First-principles data

- AlF$_3$* dissociation to AlF$_2$* + F* at the (111) surface of iridium: harmonic transition-state theory on r²SCAN+rVV10//rev-vdW-DF2 (remark: the same calculation in rev-vdW-DF2 missed its lab check on barriers) log10 of the forward rate constant in s⁻¹ (200 °C) 0.8, log10 of the forward rate constant in s⁻¹ (300 °C) 2.9, log10 of the forward rate constant in s⁻¹ (400 °C) 4.4, log10 of the backward rate constant in s⁻¹ (300 °C, per site at unit coverages) 12.1, log10 of the reaction probability per collision from the gas (300 °C) -0.1
- Mo$_2$Lu$_2$C$_3$ (space group C2/m, monoclinic), structure optimized with r2SCAN, axes chosen so that a > c > b: r²SCAN + SOC mean Fermi velocity 4.05 ×10⁵ m/s
- gas-phase dissociation HfCl4(PMe3)⁻ → HfCl4⁻ + PMe3: ωB97M-V//ωB97X-D3(BJ) (remark: not checked against measurements) dissociation energy at 0 K 0.75 eV
- polar orthorhombic (Pca21) HfO2 with Zn on 9.38% of the cation sites and compensating vacancies on 4.69% of the O sites, stress-free, one quasi-random Hf29Zn3O61 cell, single domain, axis 1 the long one and 3 along the polarization as counted from fluorite: r²SCAN+rVV10 (remark: not checked against measurements) elastic constant C11 349 GPa, elastic constant C22 373 GPa, elastic constant C33 373 GPa, elastic constant C23 128 GPa, elastic constant C13 114 GPa, elastic constant C12 142 GPa
- reaction Ti(N(CH3)2)3(Cp)* → Ti(cyclo[CCHCHCHCH])(N(CH3)2)3* + H* on Si-terminated TiSi(210) (axes b < c < a): r²SCAN+rVV10//rev-vdW-DF2 (remark: the same calculation in rev-vdW-DF2 missed its lab check; the barrier may be too low, as DFT didn't follow the whole path) activation barrier from the adsorbed reactant 0.65 eV, energy of the transition state relative to the gas-phase reactant -0.62 eV
- Pt adatom on free-standing 1H-phase MoS$_2$ monolayer with three missing S columns about a single ring, TS for passing through the sheet: r²SCAN+rVV10 distance from the sheet's mid-plane 0.22 Å, Bader charge of Pt -0.86 e, Hirshfeld moment of Pt 0.04 μB, net spin moment 0 μB, shortest Pt-Mo distance 2.34 Å, deformation energy of the sheet 1.73 eV
- 4H-SiC (space group P6$_3$mc, hexagonal), sodium-on-silicon substitution, 4H, Si(k) site, neutral charge state, 3 unpaired electrons, defect concentration 1×10²⁰ cm⁻³, directionally averaged: PBEsol (partly with r²SCAN force constants) + T-matrix and Boltzmann transport (remark: the same calculation in r2SCAN missed its lab check; leaves out scattering by the defect's spin or reorientation; the change in the bonds probably reaches beyond the atoms calculated; from a small supercell, whose images affect the defect strongly) lattice thermal conductivity at 300 K (free paths limited by boundaries to 20 nm) 22.8 W/(m K), lattice thermal conductivity at 300 K (free paths limited by boundaries to 100 nm) 45.9 W/(m K), lattice thermal conductivity at 300 K (free paths limited by boundaries to 1000 nm) 80.5 W/(m K)
- alpha-quartz SiO$_2$ (space group P3$_2$21, trigonal), osmium-on-silicon substitution, charge +1, spin 1/2, about C2 symmetry, nucleus: Si with 4 O at 1.59 to 1.67 Å, 3.18 Å from the atom with the most spin, mean of 2 alike: DD-PBE0 on HSE06 geometries net spin on the atom (in its Voronoi cell) 0.002 electrons
- LaSi$_2$ (space group I4$_1$/amd, tetragonal), silicon vacancy: RPBE + defect scattering theory (remark: not checked against measurements) residual resistivity in the dilute limit (averaged over directions) 21.3 μΩ cm per at.%
- W(110) (clean) vs. a-TiO$_2$ (4.1 OH nm⁻²), initial uptake of TiCl4 with no inhibitor, partial pressure of the precursor: 10 Pa: transition-state theory on optB88-vdW//r²SCAN+rVV10 (no better than guessing on published processes) (remark: r2SCAN+rVV10 missed its lab check on sticking probabilities; first steps on ideal surfaces, not a film's selectivity; one patch of a glass that a learned potential made; this approach missed its lab check on selectivity; uptake on TiO2 may be too high; uptake on W(110) may be too high) log10 of the uptake rate on W(110) over that on TiO2 (150 °C) 0.0, log10 of the uptake rate on W(110) over that on TiO2 (250 °C) 0.0, log10 of the uptake rate on W(110) over that on TiO2 (350 °C) 0.0
- bcc-Mo Σ11[1-10](113) STGB with Ti impurities, solute coverage of 1.01 nm⁻²: RPBE (remark: the same calculation in r2SCAN missed its lab check) segregation energy from its most stable site in bulk Mo (negative if bound) (most stable site) -0.27 eV
- bare W(110), reaction [C4H10O3P]H* + Hf(MeCp)2Me(OMe) → [C4H10O3P]Hf(MeCp)2(OMe)* + CH4 (Hf(MeCp)2Me(OMe) = methoxo(methyl)bis(methylcyclopentadienyl)hafnium) at a full inhibitor layer of butylphosphonic acid (bound by BuPO3H2 → PC4H10O3* + ½ H2; 5.4 per nm²), less one molecule per cell,, 1.48 nm² cell, gas at 10 Pa: transition-state theory on optB88-vdW//r²SCAN+rVV10 (remark: not checked against measurements; a spectator ligand has slipped on or left its metal; the reference layer relaxed to a lower form; with estimated vibrations) log10 of the net rate per site in s⁻¹, ignoring competing reactions (150 °C) -11.7, log10 of the net rate per site in s⁻¹, ignoring competing reactions (250 °C) -10.4, log10 of the net rate per site in s⁻¹, ignoring competing reactions (350 °C) -9.6
- bare bixbyite Y2O3(111), surface Y atom (bonded to 5 O; 0.8 Å below the surface's top heavy atom; one of 12 alike): PBEsol ΔSCF on r²SCAN+rVV10 geometries (remark: its lab check passed, but had no case like this; its calibration, in a metal, may not carry over; less sure for a transition metal in a compound) core-level Y 3d5/2 binding energy (from the vacuum level, calibrated to one measured line) 160.71 eV
- Ru2P (space group Pnma): rev-vdW-DF2 (remark: has imaginary modes) volume 13.2 Å³ per atom [lab value: volume 13.09 Å³/atom (diffraction)]
- glassy Ga$_2$O$_3$, O atom (bonded to 3 Ga; 3.45 Å from the defect) at interstitial H (charge -1; as a hydroxyl; nearest metals Ga at 2.4 Å, Ga at 2.5 Å, Ga at 2.5 Å, Ga at 2.6 Å and Ga at 2.7 Å): r²SCAN (remark: not checked against measurements; a learned potential made the glass; metals trap two of the electrons, and in HSE06 such forms are almost never as stable as charge +1; includes a lasting rearrangement of the glass; without the cell's charged background, about 0.2 eV higher per unit of positive charge; with the core hole its sign may differ) initial-state O 1s binding-energy shift (relative to its element's mean in the defect-free film) 0.05 eV, initial-state O 1s binding-energy shift (relative to the same atom without the defect) -0.30 eV
- ordered Hf$_{0.5}$Zr$_{0.5}$O$_2$ (space group Pc, monoclinic), aluminum-on-zirconium substitution, polar orthorhombic phase, Hf and Zr in alternate (001) planes, charge +1, spin 1, about C1 symmetry, nucleus: Hf with 7 O at 2.09 to 2.21 Å, 2.17 Å from the atom with the most spin: PBEsol on HSE06 geometries (remark: a lower, rearranged state exists) net spin on the atom (in its Voronoi cell) -0.011 electrons